DFT results

According to r2SCAN+rVV10, MoSSe3Ti (space group Pm) has a mean atomic volume of 20.4 Å3/atom.
At the r2SCAN+D3(BJ) level, InAl2B5N8 (space group P3m1) (remark: doubtful) shows an E_f of -0.31 eV atom⁻¹.
According to r²SCAN, Al2Cu4In2S6SeTe (space group P1) (under 2 GPa pressure) has a computed min. direct gap of 1.051 eV.
At the rSCAN level, AlBa2GeP (space group P2_1/m) shows a harmonic mean of the directional hole effective masses of 0.246 mₑ.
At the PBEsol level, AsBiO5Zn (space group P-1) shows a computed electronic band gap of 3.08 eV.
According to LC-ωPBE, chalcopyrite CuAlS2 (space group I-42d) has a computed electronic band gap of 7.97 eV. Measurements on it find a band gap of 3.5 eV (chalcopyrite, 298 K).
At the PET-MAD-S 1.6 (machine-learned potential) level, HgZn3S3Te (space group R3m) shows a mean atomic volume of 23.0 Å3/atom.
According to PBEsol+DMFT, Fe2Pt2V (space group C2/m) (+2% uniaxial deformation along [010]) has a highest long-lived on-site d-electron moment in the paramagnetic (PM) phase of 1.742 Bohr magnetons, a max. d-shell μ_inst of 2.373 Bohr magnetons and a quasiparticle mass enhancement 1/Z of 3.030.
According to PET-MAD-S 1.6 (machine-learned potential), Hf5Pb (space group Cmmm) has a mean atomic volume of 22.3 Å3/atom.
At the PBEsol level, Fe3NiPd2 (space group C2/m) (under 9 GPa pressure) shows a magnetization M of 1.58 μ_B/atom.
According to PET-OMat-S (machine-learned potential), BaNb2O6 (space group Pmma) (+2.4% biaxial strain in the (001) plane) has a mean atomic volume of 15.2 Å3/atom. Experiment gives unstrained BaNb2O6 (P21/c) a volume of 13.86 Å³/atom (diffraction).
According to MACE-MPA-0 (machine-learned potential), Ag6HfMg3Ti2 (space group Cmmm) (+1% uniaxial deformation along [100]) (remark: doubtful: it relaxed to a cell whose proportions differ from the given one's by over 8%) has a mean atomic volume of 18.4 Å3/atom.